First-principles data

Crystal  Symmetry  observed  Functional  Result
Ba1 Ga2 Ge1 S6  P1, #1  -  r2SCAN meta-GGA  net spin moment 0.00 μB/atom
Au1 Na1 O2  Pmma, #51  -  HSE06 hybrid DFT  computed smallest direct gap 3.17 eV
Ca1 Pd1 Sn2  Cmcm, #63  -  DFT (PBE)  mass per unit volume 6.70 g cm⁻³; energy relative to the most stable decomposition products -44 meV/atom; E<sub>coh</sub> per atom 3.65 eV atom⁻¹; DOS at the Fermi level 0.36 per eV per atom
Cl2 Ti1  P-3m1, #164  -  r2SCAN+U  largest atomic magnetic moment 1.56 μ_B; magnetic polarization J 0.00 T
Li1 O3 P1  P2<sub>1</sub>2<sub>1</sub>2<sub>1</sub>, #19  Li1 O3 P1 (P21/c): volume 11.91 Å³/atom (diffraction)  HSE06 hybrid DFT  mean atomic volume 12.8 Å³ per atom
Si2B11O10S7  P-3  -  r2SCAN+rVV10  compression modulus 45 GPa
Al2 O11 Sr4 Ti2  I4/mmm, #139  -  r2SCAN meta-GGA  mass per unit volume 4.95 g cm⁻³; energy relative to the most stable decomposition products 37 meV/atom; E<sub>coh</sub> per atom 6.23 eV atom⁻¹
Al5 Cd4 Ga3 S16  I-4, #82  -  r2SCANh  net spin moment 0.00 μB/atom